DFT results

Task: estimate the PBE+D3(BJ) result for InGa3Se3S in P3m1 (at a pressure of 1 GPa).
Answer: change in volume -3.076 %

Task: estimate the optB88-vdW result for Al7As4Sb3 in R3m (+0.5% (0001) biaxial strain).
Answer: hole mass (harmonic mean over directions) 0.240 m_e

Task: estimate the PBE result for hcp Sc in P63/mmc (at 4.5 GPa).
Answer: density of states within about 0.2 eV of the Fermi level 1.854 states/eV per atom, mean Fermi velocity 2.535 10⁵ m/s, Drude plasma energy (mean over directions) 4.069 eV, Drude plasma energy (in the basal plane) 3.303 eV, Drude plasma energy (along c) 5.277 eV and resistivity times mean free path, ρλ (mean over directions) 8.441 10⁻¹⁶ Ω m²

Q: What does PBEsol give for B2 nickel monosilicide in Pm-3m?
A: The density of states within about 0.2 eV of the Fermi level is 0.311 states/eV per atom and the mean Fermi velocity is 6.869 10⁵ m/s.

Task: estimate the PBE+D3(BJ) result for Al4Se3S in P3m1 (+0.5% uniaxial strain along [11-20]).
Answer: energy relative to the unstrained cell 0.152 meV/atom and uniaxial stress, positive in tension 0.434 GPa

As measured, ZrO2 (phase not stated) has a band gap of 5.8 eV (gate oxide).
Task: estimate the GW (G₀W₀@PBE) result for anatase-type zirconium oxide in I41/amd (+2% (001) biaxial strain, out-of-plane dimension fixed).
Answer: theoretical band gap 5.4 eV

Q: What does PBE+D3(BJ) give for SbNbP2Cl2 in P-6m2 (at a pressure of 1 GPa)?
A: The lattice constant a is 3.678 Å, the lattice constant c is 11.77 Å, the density is 4.186 g/cm³, the mean distance to the nearest neighbour is 2.651 Å, the shortest distance from Cl to its first shell of neighbours is 2.901 Å and the longest distance from Cl to its first shell of neighbours is 2.901 Å.

Task: estimate the PBE+U result for Ba3SrMn4F16 in Cm.
Answer: volume 16 Å³/atom

Q: What does PBEsol give for B3InP4 in P-4m2?
A: The elastic constant C33 is 257.0 GPa, the elastic constant C44 is 92.27 GPa, the Poisson's ratio (Hill average) is 0.239, the Vickers hardness (empirical estimate) is 12.42 GPa, the longitudinal speed of sound in a polycrystal is 7.800 km/s and the transverse speed of sound in a polycrystal is 4.569 km/s.

Task: estimate the PBE result for VSnS4 in P2/m.
Answer: net magnetic moment 0.1 μB/atom

In experiments on unstrained WO3 (P21/c), the smallest direct gap is 3.5 eV (direct optical gap, photoelectrochemical).
Q: What does PBE give for tungstic oxide in Cmcm (+0.8% (010) biaxial strain)?
A: The theoretical smallest direct gap is 1.371 eV.

Task: estimate the r2SCAN result for CrMoC2 in P4/mmm.
Answer: density of states within about 0.2 eV of the Fermi level 0.334 states/eV per atom, mean Fermi velocity 4.949 10⁵ m/s, spin polarisation near the Fermi level -19.24 %, shear modulus (Hill average) 179.0 GPa, Young's modulus (Hill average) 447.4 GPa and elastic constant C11 545.4 GPa

Q: What does LAK give for ScInN2 in C2/m (remark: doubtful: it includes the strain energy of another functional's geometry)?
A: The formation energy is -1.0 eV/atom.

Task: estimate the PBEsol result for copper(I) tetrathiophosphate in Pc.
Answer: density of states within about 0.4 eV of the Fermi level 0.479 states/eV per atom and energy relative to the Pmn21 order 133.1 meV/atom

Experimentally, Mg (P63/mmc) has a volume of 23.24 Å³/atom (diffraction).
Task: estimate the LAK result for α-magnesium metal.
Answer: volume 22 Å³/atom

Q: What does rev-vdW-DF2 give for WSeTe in P-6m2?
A: The formation energy is -0.3 eV/atom.